{"formula": "Ge", "case": "(111) face, 9.8 Å film, hydrogen-capped", "xc": "LDA", "electron affinity (EA) [eV]": 4.1}
{"formula": "HfSiO₄", "sg": "F4̄3m, cubic", "case": "(110) face, 11.7 Å film", "xc": "HSE06@PBE", "electron affinity (EA) [eV]": 4.2}
{"formula": "CrTaO4", "sg": "I41md", "case": "(110) surface, 4.6 Å film", "xc": "r2SCAN+rVV10", "electron affinity (EA) [eV]": 4.8}
{"formula": "PtS₂", "sg": "P3̄m1, trigonal", "case": "two-dimensional crystal, 2 layers", "xc": "HSE06", "electron affinity (EA) [eV]": 4.6}
{"formula": "trigonal Te", "sg": "P3121", "case": "(0001) surface, 6.0 Å film", "xc": "PBE+D3(BJ)", "electron affinity (EA) [eV]": 5.2, "observed": "Te (P3121): electron affinity = 4.44 eV (298 K)"}
{"formula": "rutile GeO₂", "case": "(001) face, 4.3 Å film", "xc": "PBE0@PBE", "electron affinity (EA) [eV]": 5.8}
{"formula": "zinc-blende ZnS", "sg": "F4̄3m, cubic", "case": "(110) face, 5.7 Å film", "xc": "HSE06@PBE", "electron affinity (EA) [eV]": 3.3, "observed": "electron affinity = 3.8 eV ((110) face, photoemission ionisation energy minus band gap)"}
{"formula": "W₂MoS₆", "sg": "Cm, monoclinic", "case": "two-dimensional crystal, 1 layer", "xc": "PBE", "electron affinity (EA) [eV]": 3.9}
{"formula": "BiSbTe₂Se", "sg": "R3m, rhombohedral", "case": "two-dimensional crystal, 1 layer", "xc": "PBE+D3(BJ)", "remark": "doubtful", "electron affinity (EA) [eV]": 4.7}
{"formula": "BiSbTe3", "sg": "R3m", "case": "sheet, 1 layer", "xc": "SCAN", "electron affinity (EA) [eV]": 4.3}
{"formula": "Ga₂NP", "sg": "R3m, rhombohedral", "case": "(112̄0) face, 5.3 Å film", "xc": "PBEsol", "electron affinity (EA) [eV]": 4.5}
{"formula": "Li2GeO3", "sg": "Cmc21", "case": "(100) surface, 9.7 Å film", "xc": "HSE06@PBE", "electron affinity (EA) [eV]": 1.8}
{"formula": "ordered AlP₀.₂As₀.₈", "sg": "R3m, rhombohedral", "case": "(112̄0) face, 8.0 Å film", "xc": "PBE+D3(BJ)", "electron affinity (EA) [eV]": 4.3}
{"formula": "LiCuH₂", "sg": "I4̄2d, tetragonal", "case": "(110) face, 6.0 Å film", "xc": "PBE", "electron affinity (EA) [eV]": 2.6}
{"formula": "KCaCO₃F", "sg": "P6̄m2, hexagonal", "case": "(112̄0) face, 5.2 Å film", "xc": "HSE06", "electron affinity (EA) [eV]": 1.5}
{"formula": "rock-salt ZnO", "case": "(001) face, 12.8 Å film", "xc": "PBE0@PBE", "electron affinity (EA) [eV]": 3.6, "observed": "ZnO (P63mc): electron affinity = 4.17 eV (conduction band minimum relative to vacuum)"}
{"formula": "AlN", "sg": "F-43m", "case": "(110) surface, 9.3 Å film", "xc": "PBE0@PBE", "electron affinity (EA) [eV]": 2.3, "observed": "AlN (phase not stated): electron affinity = 1.9 eV (clean surface, approximate)"}
{"formula": "wurtzite CdSe", "case": "(101̄0) face, 7.5 Å film", "xc": "optB88-vdW", "electron affinity (EA) [eV]": 4.6, "observed": "CdSe (hexagonal, P63mc): electron affinity = 4.95 eV"}
{"formula": "Cd₂MgS₃", "sg": "P3m1, trigonal", "case": "(112̄0) face, 8.2 Å film", "xc": "PBEsol", "electron affinity (EA) [eV]": 4.1}
{"formula": "Sc₂BiO₄Br", "case": "(101) surface slab, about 7 Å thick (on the ordered crystal's own axes)", "xc": "r2SCAN", "electron affinity (EA) [eV]": 2.3}
{"formula": "In3PAsSb", "sg": "Cm", "case": "(010) surface, 8.7 Å film", "xc": "PW91", "electron affinity (EA) [eV]": 3.9}
{"formula": "BiNbO4", "sg": "P2/c", "case": "(010) surface, 17.2 Å film", "xc": "HSE06@PBE", "electron affinity (EA) [eV]": 3.8}
{"formula": "1T-PtSe2", "sg": "P-3m1", "case": "sheet, 2 layers", "xc": "PBE", "electron affinity (EA) [eV]": 4.6}
{"formula": "WSeTe", "sg": "P6₃mc, hexagonal", "case": "two-dimensional crystal, 2 layers", "xc": "PBE", "remark": "doubtful", "electron affinity (EA) [eV]": 4.4}